Mg2CdS3 (Cc) by r²SCAN+rVV10 -> G-modulus 19 GPa, E-modulus 52 GPa
Bi2Sr2Te5 (P-3m1, #164) by r²SCAN+rVV10 -> G-modulus 20 GPa, E-modulus 49 GPa
Ti2PtN (Cmcm) by DFT-r2SCAN -> G-modulus 92 GPa, E-modulus 243 GPa
Sc5Gd3O12 (Ia-3d, #230) by DFT-r2SCAN -> G-modulus 65 GPa, E-modulus 171 GPa
Mo2O4(PO4) (P212121) by r²SCAN+U -> G-modulus 66 GPa, E-modulus 148 GPa
BaPd5Si12 (C2/m) by DFT-r2SCAN -> G-modulus 51 GPa, E-modulus 133 GPa
TeS4O14 (P21/c, #14) by DFT-r2SCAN -> G-modulus 11 GPa, E-modulus 25 GPa
arsenic triacetate (C6H9AsO6) (R3c, #161) by DFT-r2SCAN -> G-modulus 3 GPa, E-modulus 8 GPa
Tb3SnTe2 (C2/c) by r²SCAN+rVV10 -> G-modulus 38 GPa, E-modulus 96 GPa
Cu3Li (I4/mmm, #139) by DFT-r2SCAN -> G-modulus 43 GPa, E-modulus 114 GPa
CrFe2Li3O6 (C2/m, #12) by DFT-r2SCAN -> G-modulus 80 GPa, E-modulus 201 GPa
GaMg6Ge2 (P-62m, #189) by DFT-r2SCAN -> G-modulus 29 GPa, E-modulus 75 GPa
Sm3ThN4 (Cmmm) by DFT-r2SCAN -> G-modulus 105 GPa, E-modulus 261 GPa
Mg5NdSb4 (P-3m1, #164) by r²SCAN+rVV10 -> G-modulus 21 GPa, E-modulus 55 GPa
thorium sesquisulfide (Th2S3) (C2/m, #12) by r²SCAN+rVV10 -> G-modulus 26 GPa, E-modulus 67 GPa
Pd2CoTe2 (Ibam, #72) by r²SCAN+rVV10 -> G-modulus 44 GPa, E-modulus 119 GPa
ferrous orthosilicate (Fe2SiO4) (R3m, #160) by DFT-r2SCAN -> G-modulus 78 GPa, E-modulus 209 GPa [expt.: Fe2SiO4 (Pnma): shear modulus = 50.9 GPa (ultrasonic resonance), Young's modulus = 141 GPa (296 K, from the bulk modulus and Poisson's ratio measured by Chung)]
VNb7Ba8O28 (Cm, #8) by DFT-r2SCAN -> G-modulus 15 GPa, E-modulus 40 GPa
Ru7B3 (P63mc, #186) by DFT (LDA) -> G-modulus 118 GPa, E-modulus 317 GPa
half-Heusler MnPdSb (F-43m) by DFT-r2SCAN -> G-modulus 29 GPa, E-modulus 80 GPa
ZnPtSr (Cmcm, #63) by DFT-r2SCAN -> G-modulus 31 GPa, E-modulus 81 GPa
ordered GdGa0.125Al0.875O3 (P-1, #2) by DFT-r2SCAN -> G-modulus 117 GPa, E-modulus 295 GPa
Pd3Ba2 (Cmcm, #63) by DFT-r2SCAN -> G-modulus 17 GPa, E-modulus 46 GPa
InPbLiO4 (Imma, #74) by r²SCAN+rVV10 -> G-modulus 51 GPa, E-modulus 130 GPa